wurtzite cadmium sulphide
functional: PBE+D3(BJ)
unit-cell parameter a: 4.148 Å
c-axis length: 6.758 Å
density: 4.765 g/cm³
⟨dNN⟩: 2.537 Å
d_min(Cd–any atom): 2.537 Å
measured: a = 5.83 Å, density 4.82 g/cm³ (300 K)

ZrTa2TiSi4 (No. 25), +1.5% uniaxial deformation along [010]
functional: DFT-PBE
maximum first-shell Zr–neighbour separation r_max: 3.155 Å
mean lateral strain ε_lat: -0.517 %

Nb2CrSe4 (C2/m), +2% uniaxial strain along [100]
functional: GFN1-xTB (tight binding)
atomic volume: 17.3 Å3/atom
measured: unstrained Nb2CrSe4 (C2/m): volume 19.17 Å³/atom (diffraction)

NiAs-type PtSn (No. 194)
functional: DFT-r2SCAN
DOS near EF (about ±0.2 eV): 0.350 states/eV per atom
average Fermi velocity: 10.15 10⁵ m/s

ordered Ge0.5Si2.5N4 (No. 6)
functional: LAK
hole effective mass (harmonic mean over directions): 1.103 m₀

rhenium ditelluride (No. 194)
functional: DFT (LDA)
atomic volume: 24.3 Å3/atom

alpha-manganese(II) telluride (No. 194), biaxially strained by +1.6% in the (0001) plane
functional: SCAN
net spin moment: 0.00 μB/atom

ordered Zr0.75Hf0.25O2 (No. 25), uniaxial ε_[100] = +1.5%, ε⊥ = 0
functional: DFT-PBEsol
elastic strain energy: 2.580 meV/atom
axial stress under uniaxial loading (tensile positive): 5.435 GPa

Sc2InAlN4 (No. 10), biaxially strained by -0.5% in the (001) plane
functional: DFT (LDA)
remark: without LO-TO splitting
highest-frequency Γ mode without LO–TO splitting: 702 1/cm

VPtS2Se2, sheet
functional: DFT-PBE
DOS near EF (about ±0.2 eV): 0.370 states/eV per atom
spin polarization near EF: 70.99 %
largest local spin magnetic moment μ_spin: 1.160 Bohr magnetons

ordered Sn0.5Ge0.5 (No. 194)
functional: DFT (LDA)
min. optical phonon freq. at Γ (imag. as negative): 73.14 1/cm

Hf4S3Se3Te2 (Pm)
functional: PBE+D3(BJ)
atomic volume: 24.9 Å3/atom

Ba2TiSnO6 (No. 123)
functional: B3LYP
calculated E_gap: 4.39 eV

WMo3SeTe7 (No. 156), biaxially strained by -0.75% in the (0001) plane
functional: r²SCAN+rVV10
atomic volume: 24.7 Å3/atom

Ga4NPAs2 (No. 38), Imm2 site ordering, fraction of unlike pairs = 50%
functional: SCAN
remark: doubtful: it includes the strain energy of another functional's geometry
ΔHf: -0.23 eV/atom

Lu2CdS4 (Fd-3m)
functional: CHGNet 0.3.0 (machine-learned potential)
atomic volume: 24.6 Å3/atom
measured: volume 23.41 Å³/atom (diffraction)